{"formula": "Pb4SnTe5", "sg": "Immm", "xc": "PBEsol", "elastic Debye temperature θD [K]": 192.8}
{"formula": "ordered PbSnSe0.5S0.5Te", "sg": "Pm", "xc": "LDA", "remark": "without LO-TO splitting", "top zone-centre optical mode [cm⁻¹]": 166}
{"formula": "InGa3P3As", "sg": "R3m", "case": "-1.5% biaxial strain in the (0001) plane", "xc": "HSE06", "cell volume per atom [Å^3/atom]": 21.8}
{"formula": "Mg-Ti-Au compound MgTiAu2", "sg": "P6_3/mmc", "case": "in the MgScAu2 lattice", "xc": "r2SCAN", "nearest-neighbor distance averaged over all atoms [Å]": 2.767, "average distance from the Ti site to its 8 nearest neighbors [Å]": 2.956}
{"formula": "Zn2SSe", "sg": "Pmc21", "xc": "r2SCAN", "E_f [eV/atom]": -0.91}
{"formula": "copper gold iodide Cu3AuI4", "sg": "P-43m", "xc": "N12", "cell volume per atom [Å^3/atom]": 28.7}
{"formula": "Ba2AlTaO6", "sg": "Fm-3m", "xc": "HSE06", "E_f [eV/atom]": -3.11}
{"formula": "full-Heusler ScPd2Sn", "case": "uniaxial [001] strain of +2%", "xc": "PBEsol", "electrical resistivity at 300 K [μΩ·cm]": 53.5, "measured": "unstrained ScPd2Sn (Fm-3m): resistivity = 86.38 μΩ cm (polycrystal, 300 K, ac van der Pauw four-probe)"}
{"formula": "SbCrF6", "sg": "R-3", "xc": "TM", "magnetization M [Bohr magnetons per atom]": 0.38}
{"formula": "vanadium gallium fluoride VGaF6", "sg": "R-3", "case": "+2.25% (0001) biaxial strain", "xc": "PBEsol", "wavenumber of the lowest-lying optical phonon at the Brillouin zone centre (negative if imaginary) [cm⁻¹]": 101.8}
{"formula": "Sn5Ge4Pb3", "sg": "Cm", "xc": "HSEsol", "cell volume per atom [Å^3/atom]": 31.2}
{"formula": "1T-NbSe2", "sg": "P-3m1", "case": "under +3.6% shear between [11-20] and [0001]", "xc": "HSE06+D3(BJ)", "wavenumber of the lowest-lying optical phonon at the Brillouin zone centre (negative if imaginary) [cm⁻¹]": 158.4}
{"formula": "lithium oxide Li2O", "sg": "Fm-3m", "case": "+0.8% (110) biaxial strain", "xc": "r²SCAN-L", "remark": "doubtful: the result may have an error that comes from the set-up or the analysis", "⟨σ∥⟩ (tension positive) [GPa]": 2.181}
{"formula": "Ca-Rh-Mg compound Ca2Rh2Mg", "sg": "Immm", "xc": "r2SCAN", "remark": "without LO-TO splitting", "top zone-centre optical mode [cm⁻¹]": 300}
{"formula": "calcium yttrium tin oxide CaY2SnO6", "sg": "R3", "xc": "r²SCAN+rVV10", "effective mass of electrons [m_0]": 0.48}
{"formula": "Ti-Rh compound Ti3Rh", "sg": "Pm-3m", "xc": "PBEsol", "E_f [eV/atom]": -0.28}
{"formula": "strontium silver antimonide Sr2AgSb", "sg": "R-3m", "xc": "HSE06", "calculated band-gap energy [eV]": 0.30}
{"formula": "SrH2PbO2BrCl", "sg": "Cm", "case": "uniaxial [100] strain of +3%", "xc": "PET-OMat-S (machine-learned potential)", "energy relative to the unstrained structure [meV per atom]": 1.064, "uniaxial stress (+ tensile, − compressive) [GPa]": 0.529}
{"formula": "LiThNS", "sg": "R-3m", "xc": "PET-MAD-S 1.6 (machine-learned potential)", "Voigt–Reuss–Hill shear modulus [GPa]": 50.43, "Young's modulus (Voigt–Reuss–Hill average) [GPa]": 126.4, "elastic stiffness coefficient c11 [GPa]": 157.4, "elastic stiffness coefficient c12 [GPa]": 71.06, "elastic stiffness coefficient c13 [GPa]": 44.64, "elastic stiffness coefficient c33 [GPa]": 138.8}
{"formula": "Ta-Ir-Cu compound Ta3Ir4Cu", "sg": "Pmmm", "xc": "HSE06", "cell volume per atom [Å^3/atom]": 15.1}
{"formula": "AuHSe", "sg": "Aem2", "xc": "r²SCAN+D3(BJ)", "cell volume per atom [Å^3/atom]": 20.0}
{"formula": "niobium boride Nb3B2", "sg": "P4/mbm", "xc": "MACE-MPA-0 (machine-learned potential)", "remark": "without LO-TO splitting", "top zone-centre optical mode [cm⁻¹]": 630}
{"formula": "K2SiF2Cl4", "sg": "C2/m", "xc": "PBEsol", "εs": 6.6}
{"formula": "Mg2CdZnO4", "sg": "P-4m2", "xc": "PBEsol", "remark": "without LO-TO splitting", "top zone-centre optical mode [cm⁻¹]": 604}
{"formula": "Mo-Cr-Fe compound Mo2Cr3Fe", "sg": "R-3m", "case": "uniaxial [11-20] strain of +3%", "xc": "LDA", "cell volume per atom [Å^3/atom]": 12.3}
{"formula": "ordered PbGe0.25Sn0.75", "sg": "Cmm2", "case": "uniaxial [001] strain of +3.6%", "xc": "PBEsol", "DOS within ~0.2 eV of EF [states/eV per atom]": 0.216, "energy relative to the unstrained structure [meV per atom]": 3.989, "uniaxial stress (+ tensile, − compressive) [GPa]": 0.900}
{"formula": "Ag5Al", "sg": "P4/mmm", "case": "at 3 GPa", "xc": "PBEsol", "remark": "without LO-TO splitting", "top zone-centre optical mode [cm⁻¹]": 265}
{"formula": "Zr2PSeS", "sg": "P2/m", "xc": "rVV10", "E_f [eV/atom]": -1.43}
{"formula": "Ni-Al compound NiAl5", "sg": "C2/m", "xc": "r²SCAN-L", "cell volume per atom [Å^3/atom]": 14.4}
{"formula": "AlB2-type ZrB2", "case": "+1% (10-10) biaxial strain", "xc": "vdW-DF-cx", "calculated band-gap energy [eV]": 0.00}
{"formula": "Ag2ZnSiS2Se2", "sg": "Fmm2", "xc": "HSE06", "calculated band-gap energy [eV]": 1.60}
{"formula": "Rb3SbTe3", "sg": "R3m", "xc": "PBEsol", "remark": "doubtful", "average high-frequency dielectric constant": 5.628, "direction-averaged n(0)": 2.372}